Computed values

At the r2SCAN-L level, CuF3 [C2/m] shows a magnetic moment per atom of 0.50 Bohr magnetons per atom. According to GGA-PBEsol, Mn₂Fe₂Ni₃ [#44] (remark: doubtful) has a magnetic moment per atom of 0.22 Bohr magnetons per atom. According to r²SCAN, the (110) surface of FeCoAl2 [Fm-3m] (10.0 Å film) has a magnetic moment per atom of 0.46 Bohr magnetons per atom. According to PBEsol+U, In₂MnNiO₆ [#14] has a magnetic moment per atom of 0.50 Bohr magnetons per atom. According to PBEsol+SOC, SrCoNi2 [R-3m] has a magnetic moment per atom of 0.53 Bohr magnetons per atom. According to HSE, Fe3Co [P4/nmm] has a magnetic moment per atom of 2.60 Bohr magnetons per atom. As measured, Fe3Co (phase not stated) has a saturation moment per atom of 2.5 μB (approximate peak value of Fe-Co alloys near this composition). According to vdW-DF, CrFeCoGa [#216] has a magnetic moment per atom of 0.50 Bohr magnetons per atom. When CrFeCoGa (F-43m) is measured, the saturation moment per atom is 0.5175 μB (cubic quaternary Heusler, LiMgPdSn type, 8 K, magnetisation isotherm). At the r²SCAN level, FeZn (110) [#123] (10.7 Å film) shows a magnetic moment per atom of 1.29 Bohr magnetons per atom. According to r²SCAN, EuCuOSe [P4/nmm] has a magnetic moment per atom of 1.54 Bohr magnetons per atom. At the rVV10 level, InCrS₃ [#36] shows a magnetic moment per atom of 0.60 Bohr magnetons per atom. According to GGA-PBEsol, the (110) surface of Ag2MnCr2S6 [C2/m] (10.1 Å film) has a magnetic moment per atom of 0.82 Bohr magnetons per atom. According to r²SCAN, Fe₅Co₄Pd (110) [#83] (9.0 Å film) has a magnetic moment per atom of 2.30 Bohr magnetons per atom. At the PBEsol+SOC level, TaTi₂O₆ (001) [#136] (8.9 Å film) shows a magnetic moment per atom of 0.11 Bohr magnetons per atom. According to BEEF-vdW, Mn₄ZnGaC₂ (112̄0) [#187] (5.7 Å film) has a magnetic moment per atom of 1.04 Bohr magnetons per atom. According to GGA-PBEsol, GdTe2 [P4/nmm] has a magnetic moment per atom of 2.31 Bohr magnetons per atom. According to HSE, a (110) film of MnFe3PtPd (about 8 Å thick (on the ordered crystal's own axes), with Ni for the outermost Mn) has a magnetic moment per atom of 2.14 Bohr magnetons per atom. At the GAM level, monoclinic TbHO₂ shows a magnetic moment per atom of 1.50 Bohr magnetons per atom. At the AM05 level, triclinic copper tungstate (100) (4.6 Å film) (remark: not the ground state) shows a magnetic moment per atom of 0.00 Bohr magnetons per atom. According to HSE, Ca₆VS₈ [#225] has a magnetic moment per atom of 0.07 Bohr magnetons per atom. According to r²SCAN, Rh₄CoAl₅ (110) [#123] (8.3 Å film) has a magnetic moment per atom of 0.04 Bohr magnetons per atom. At the HSE level, CoPdMnNi [C2/m] shows a magnetic moment per atom of 1.78 Bohr magnetons per atom. At the HISS level, Ta2Mn3Si [P63/mmc] shows a magnetic moment per atom of 1.04 Bohr magnetons per atom. At the PBEsol+SOC level, Ru₂CoNi (112̄0) [#187] (3.9 Å film) shows a magnetic moment per atom of 0.71 Bohr magnetons per atom. At the r²SCAN level, Co₃Ag (112̄0) [#187] (6.4 Å film) shows a magnetic moment per atom of 1.44 Bohr magnetons per atom. According to GGA-PBEsol, ZrMnGe [Pnma] has a magnetic moment per atom of 0.56 Bohr magnetons per atom. At the HSE level, Mn₃FeNi₂ (110) [#123] (4.0 Å film) shows a magnetic moment per atom of 2.82 Bohr magnetons per atom. According to HSE, MnFe₃Ni [#160] has a magnetic moment per atom of 2.21 Bohr magnetons per atom. According to HSE, the (11-20) surface of MgY2CoO6 [R-3] (10.8 Å film) has a magnetic moment per atom of 0.20 Bohr magnetons per atom. At the r²SCAN level, Mn₂Pt₆Ni [#69] (remark: not the ground state) shows a magnetic moment per atom of 1.11 Bohr magnetons per atom. According to WC, Ni₆AgBi [#123] (remark: doubtful) has a magnetic moment per atom of 0.12 Bohr magnetons per atom. At the GGA-PBEsol level, GdOs2 [P63/mmc] shows a magnetic moment per atom of 2.30 Bohr magnetons per atom. Measurements on it find a saturation moment per atom of 2.23 μB (MgZn2 type, 0 K). According to r²SCAN, PdFeOTe (101) [#129] (7.0 Å film) (remark: doubtful: this method may have relaxed the cell to another structure than the given one) has a magnetic moment per atom of 1.07 Bohr magnetons per atom.